Computed values

According to WC, Heusler ScCu2In (Fm-3m) (-2% biaxial strain in the (001) plane) has a density of states within about 0.2 eV of the Fermi level of 0.372 states/eV per atom and a mean Fermi velocity of 5.841 10⁵ m/s.

At the HISS level, In2Ga5P3Sb4 (#160) shows a calculated band gap of 0.29 eV.

At the PET-OMAD-S (machine-learned potential) level, InGa2Al3P6 (#156) (remark: without LO-TO splitting) shows a top optical phonon of 451 cm-1.

At the N12-SX level, ZnInAsSe (R3m) shows a calculated smallest direct gap of 1.054 eV.

According to DFT (PBEsol), Ca2CuO2Br (R-3m) has an energy of formation of -2.20 eV/atom.

At the PET-OMat-S (machine-learned potential) level, Cd2SnPbPSb3 (#1) shows a shear modulus (Hill average) of 15.97 GPa, a Young's modulus (Hill average) of 41.91 GPa, a highest zone-centre vibration of the computed cell of 280.4 cm⁻¹, an energy of mixing from Cd2Sn2PSb3 and Cd2Pb2PSb3 in the C2 structure of 0.415 meV/atom, a Poisson's ratio (Hill average) of 0.312 and a longitudinal speed of sound in a polycrystal of 3.193 km/s.

At the r²SCAN+SOC level, NaCu2 (#227) shows an energy of formation of 0.13 eV/atom.

According to WC, RbScTe2 (#166) (+1% uniaxial strain along [1-100], other dimensions held) has a calculated band gap of 0.98 eV.

According to DFT (PBEsol), InGaAlP3 (#25) has a lowest optical phonon at the zone centre (negative if imaginary) of 55.85 cm⁻¹, a mean electronic relative permittivity of 9.987, a mean lattice thermal conductivity at 300 K of 28.81 W/(m K), a mean lattice thermal conductivity at 300 K with a single isotope of each element of 29.05 W/(m K) and a long-wavelength refractive index (mean over directions) of 3.160.

At the r2SCAN meta-GGA level, Ti3MnFe2 (#123) (at 2 GPa) shows a net moment of 0.10 μB/atom.

According to PET-MAD-S 1.6 (machine-learned potential), InBN2 (#115) has a bulk modulus of 221 GPa.

At the HSE06 hybrid DFT level, SrCaOTe (#186) shows a mean electron mass of 0.36 m_e.

At the DFT (PBEsol) level, HfPSe (Immm) shows an energy of formation of -1.18 eV/atom.

According to rVV10, TlGaSSe (#12) has a shear modulus (Hill average) of 11.40 GPa, a Young's modulus (Hill average) of 29.79 GPa and a Poisson's ratio (Hill average) of 0.307.

At the r2SCAN meta-GGA level, La2P (#141) shows a calculated band gap of 0.00 eV.

According to HSE06 hybrid DFT, Si4C3Ge (Pmm2) has a lowest optical phonon at the zone centre (negative if imaginary) of 140.5 cm⁻¹.

At the DFT-LDA level, AgAlP2Se5S (#1) shows an energy of formation of -0.34 eV/atom.

At the DFT (PBEsol) level, MgHgZn2Se4 (#115) shows an elastic Debye temperature of 216.4 K.

At the r²SCAN+D3(BJ) level, MgZnCdSeTe2 (#5) shows a mean electron mass of 0.14 m_e.

According to DFT (PBEsol), LiIrS2 (#164) has a bulk modulus of 80 GPa.

According to MACE-MPA-0 (machine-learned potential), SrCoO2 (P3121) has an elastic constant C44 of 27.48 GPa, a highest zone-centre vibration of the computed cell of 525.8 cm⁻¹, a Poisson's ratio (Hill average) of 0.361, a longitudinal speed of sound in a polycrystal of 5.023 km/s, a transverse speed of sound in a polycrystal of 2.345 km/s and an elastic Debye temperature of 315.3 K.

According to PET-MAD-S 1.6 (machine-learned potential), Ta3In (#123) (-2.4% biaxial strain in the (100) plane) has a lowest optical phonon at the zone centre (negative if imaginary) of 103.5 cm⁻¹.

At the PET-OMAD-S (machine-learned potential) level, PbCd3Te4 (#8) shows a shear modulus (Hill average) of 7.90 GPa, a Young's modulus (Hill average) of 21.51 GPa, a Poisson's ratio (Hill average) of 0.362, a longitudinal speed of sound in a polycrystal of 2.394 km/s, a transverse speed of sound in a polycrystal of 1.113 km/s and an elastic Debye temperature of 114.8 K.

According to evGW@r²SCAN, GaBP2 (#115) (+1.6% uniaxial strain along [100], other dimensions held) has a calculated smallest direct gap of 1.612 eV.

According to DFT (PBEsol), Sr2CaSnTe2Se2 (#10) (+2.4% shear strain between [001] and [010]) has an energy relative to the unstrained cell of 1.440 meV/atom and a shear stress of 0.619 GPa.

According to r2SCAN meta-GGA, half-Heusler HfPdSn (#216) (+2.4% biaxial strain in the (111) plane) has a lattice constant a of 6.385 Å, a density of 10.31 g/cm³, a mean distance to the nearest neighbour of 2.711 Å, a shortest distance from Sn to its first shell of neighbours of 2.725 Å, a longest distance from Sn to its first shell of neighbours of 2.778 Å and a strain normal to the (111) plane of -1.672 %. When unstrained HfPdSn (F-43m) is measured, a = 6.299 Å (diffraction).

According to MACE-MPA-0 (machine-learned potential), MgZrIrCo (#216) (-1.5% biaxial strain in the (110) plane) (remark: without LO-TO splitting) has a top optical phonon of 320 cm-1.

According to HSE06 hybrid DFT, PbZn3S2Se2 (Cmm2) has a calculated band gap of 1.57 eV.

According to DFT (PBEsol), Zr2TiZn (#131) (on the lattice of Zr2TiAu) has a phonon-limited resistivity at 300 K of 46.8 μΩ cm.

At the HSE12s level, HfZr2Pt3Ni3Zn3 (#44) shows a volume of 15.3 Å³/atom.

At the TASK level, Ta8AlGaGe2 (#89) (+2.4% biaxial strain in the (001) plane) shows a density of states within about 0.4 eV of the Fermi level of 0.506 states/eV per atom.

At the M06-SX level, In2GeSTe2 (#156) shows a density of states within about 0.2 eV of the Fermi level of 0.124 states/eV per atom.